Calculated properties

| Crystal | Symmetry | System | Theory | Remark | Calculated VBM–CBM gap [eV] | experimental value |
|---|---|---|---|---|---|---|
| cubic W6RuCo | Pm-3 | - | HISS | - | 0.00 | - |
| hexagonal InGaAlN3 | P6_3mc | - | HSE06 | - | 2.10 | - |
| MgSn2S2Se | I4/mmm | - | LDA | - | 0.33 | - |
| tetragonal Cs2TiBr5I | I4mm | ε_biax = -0.5% in the (110) plane | HSE06 | - | 2.31 | - |
| orthorhombic Cs3Au2I | Immm | uniaxial [001] strain of -3%, laterally clamped | r2SCAN+SOC | - | 2.98 | - |
| In2Al3P2Sb3 | R3m | - | r2SCAN+D4 | - | 0.00 | - |
| triclinic PtGeSe2Te2 | P-1 | - | rVV10 | - | 0.00 | - |
| monoclinic Zn2Si2As3P | C2 | - | r2SCAN50 | - | 3.83 | - |
| hexagonal CrPt5 | P-62m | - | optB88-vdW | not the ground state | 0.00 | - |
| monoclinic CoPt2Ni | P2/m | ε_biax = +1.2% in the (001) plane | HSE12 | - | 0.00 | - |
| trigonal NaCaLaBr6 | P3 | - | TASK | - | 4.05 | - |
| B2 RuAl | Pm-3m | +1.5% biaxial strain in the (110) plane | HSE06 | - | 0.00 | unstrained RuAl (Pm-3m): band gap 0 eV (metallic, no gap) |
| C15 TaV2 | - | uniaxially strained by -1% along [110] | HSE06 | - | 0.00 | unstrained TaV2 (C-15, Fd-3m): band gap 0 eV (a metal, no gap) |
| orthorhombic LaTaN2O | Pmc2_1 | - | r2SCAN+rVV10 | - | 1.37 | LaTaN2O (phase not stated): optical gap 2.0 eV (powder, diffuse reflectance onset) |
| rhombohedral Hg2Zn3S2Se3 | R3m | - | PBE0 | - | 1.40 | - |
| rhombohedral Ta2W4Mo | R-3m | - | optB86b-vdW | - | 0.00 | - |
| tetragonal Zr3V3C5N | P4/mmm | - | HSE06 | - | 0.00 | - |
| orthorhombic Hf2CN | Pnnm | - | HSEsol | - | 0.00 | - |
| BaCa5Si2O2 | Imm2 | - | HLE16 | - | 0.43 | - |
| In2O3 | Pnma | - | GW (G₀W₀@r2SCAN) | - | 1.30 | In2O3 (bixbyite): optical gap 3.7 eV (onset of strong direct absorption, not the fundamental gap, optical absorption) |
| tetragonal TaVCu6Zn4 | I4/mmm | under 10 GPa | AM05 | - | 0.00 | - |
| Ga3PAs2 | P3m1 | - | LDA+SOC | - | 0.56 | - |
| tetragonal MgFePt2 | P4/mmm | ε_biax = -0.5% in the (001) plane | PBEsol+DMFT | - | 0.00 | - |
| rhombohedral PbCdSTe | R3m | - | HISS | - | 1.42 | - |
| tetragonal Sr2LaNbO6 | I4/m | - | HSE06 | - | 4.68 | - |
| HfNiBi | F-43m | - | sX-LDA | - | 0.00 | - |
| SrCuZn2Sn | Imm2 | on the lattice of SrAuZn2Sn | PBEsol | - | 0.00 | - |
| tetragonal CdZnSnSe4 | I-4 | ε_biax = -1% in the (001) plane | PBEsol+D3(BJ) | - | 0.76 | - |
| tetragonal PbSiAs2 | I-42d | - | HSE06 | - | 0.30 | - |
| cubic In3Sn | Pm-3m | - | HSE06 | - | 0.00 | In3Sn (I4/mmm): band gap 0 eV (a metal, no gap) |
| CsRbHCl | R3m | - | LDA | - | 3.08 | - |
| rock salt TiC | Fm-3m | uniaxially strained by +1% along [111] | HISS | - | 0.00 | - |